Computed values

* brookite TiO2, ε_[001] = +1.6%, uniaxial: r2SCAN meta-GGA maximum first-shell bond length around oxygen 2.082 Å, mean lateral strain ε_lat -0.475 %
* BaSr3H4N4 in Imm2, #44: PET-MAD-S 1.6 (machine-learned potential) V/N 16 Å^3/atom
* Ag2Ga2GeO6 in C2/m, #12, 3 GPa: DFT (PBEsol) maximum first-shell bond length around gallium 2.000 Å, volume change -2.435 %
* Pd5Al3 in Cmmm, #65: DFT (PBEsol) Debye characteristic temperature from elastic data 387.6 K
* Zn4SiGeO8 in F-43m: DFT (PBEsol) (remark: without LO-TO splitting) top zone-centre optical mode 771 cm^-1
* Ti in P6/mmm, -1.5% uniaxial strain along [0001]: TASK DOS within ~0.2 eV of EF 0.690 states/eV per atom, average electron speed at the Fermi level 2.253 10⁵ m/s
* YScW10 in C2/m, #12: DFT (PBEsol) V/N 16 Å^3/atom
* CaMg2S3 in Immm, #71: r2SCAN meta-GGA a-axis length 3.774 Å, b lattice parameter 5.444 Å, unit cell dimension c 11.37 Å, density ρ 2.629 g cm⁻³, nearest-neighbor distance averaged over all atoms 2.611 Å
* LiTiNO in P-6m2, #187: r2SCAN meta-GGA formation enthalpy -2.2 eV atom⁻¹
* SrPtZn2 in R3m, #160: DFT (PBEsol) DOS within ~0.2 eV of EF 0.481 states/eV per atom, average electron speed at the Fermi level 6.092 10⁵ m/s, polycrystalline shear modulus in the Voigt-Reuss-Hill approximation 24.58 GPa, Young's modulus (Voigt–Reuss–Hill average) 65.22 GPa, elastic stiffness constant C11 140.9 GPa, elastic stiffness constant C12 77.69 GPa
* Mg3ZnO4 in P3m1, #156: DFT (PBEsol) theoretical bandgap 2.0 eV
* Li2Na2ZrS3Se in P1, #1: HSE06 hybrid DFT theoretical bandgap 3.4 eV
* Ba2SrLa3Ca6 in I4mm, #107: optB88-vdW (remark: doubtful: it relaxed to a cell whose proportions differ from the given one's by over 8%) DOS within ~0.4 eV of EF 1.417 states/eV per atom
* VMo5 in Cmmm, #65: r2SCAN meta-GGA V/N 15 Å^3/atom
* LuScB2O6 in R-3, #148: HSE06 hybrid DFT theoretical bandgap 6.6 eV
* Mg2CdZnO4 in I-42m, #121: rev-vdW-DF2 V/N 13 Å^3/atom
* SnSi3 in P3m1, #156, ε_[0001] = -2%, uniaxial: PET-OMat-S (machine-learned potential) E_strained − E_unstrained 4.302 meV atom⁻¹, uniaxial tensile stress (negative in compression) -2.933 GPa
* Li2LaAlO4 in I-42m: MACE-MPA-0 (machine-learned potential) (remark: without LO-TO splitting) top zone-centre optical mode 676 cm^-1
* Ga3AlP4 in Pmm2, #25: HSE06 hybrid DFT theoretical bandgap 2.3 eV
* Ag3In2GaO6 in C2/m, #12: HSE06 hybrid DFT theoretical bandgap 1.7 eV
* WFe3Si2 in P4/mmm, #123, ε_[100] = +0.75%, uniaxial: WC theoretical bandgap 0.0 eV
* MgHfPtZn in F-43m, #216, +1.5% (001) biaxial strain: DFT (PBEsol) V/N 17 Å^3/atom
* Sn3SiO8 in P3: rigid-ion Morse (force field) incompressibility 50 GPa
* Na8Se3S in Pm-3m, #221: r2SCAN meta-GGA V/N 25 Å^3/atom
* LuSc2S3 in P-3m1, #164: r2SCAN meta-GGA c-axis resistivity–mean free path product 10.38 10⁻¹⁶ Ω m²
* V4Nb in R-3m, #166: PET-MAD-S 1.6 (machine-learned potential) lowest optical phonon frequency at Γ (imaginary shown as negative) 161.5 cm^-1
* Cd2MgSeTe2 in Imm2, #44: DFT (PBEsol) (remark: without LO-TO splitting) top zone-centre optical mode 262 cm^-1
* rock-salt ZnO in Fm-3m: rVV10 V/N 10 Å^3/atom; vs expt.: ZnO (P63mc): volume 11.90 Å³/atom (293 K, diffraction)
* TaNbMo6 in P4/mmm, #123: DFT (PBEsol) elastic stiffness constant C33 466.8 GPa, elastic stiffness constant C44 92.22 GPa, polycrystalline Poisson's ratio ν (Hill average) 0.308, polycrystalline longitudinal sound velocity 6.077 km/s, transverse acoustic velocity vT in polycrystalline form 3.199 km/s, Debye characteristic temperature from elastic data 424.4 K
* TiGeTe4 in P2_12_12, #18: MACE-MPA-0 (machine-learned potential) (remark: doubtful: the cell and its end members may not have kept one structure) formation energy referenced to the Pbcn phases of GeTe2 and TiTe2 3.383 meV atom⁻¹
* Lu3FeSb in Pm-3m, #221: DFT-LDA lowest optical phonon frequency at Γ (imaginary shown as negative) 48.57 cm^-1
* AgPtNiZn in I-4m2, #119: r2SCAN meta-GGA bulk resistivity at room temperature 6 μΩ-cm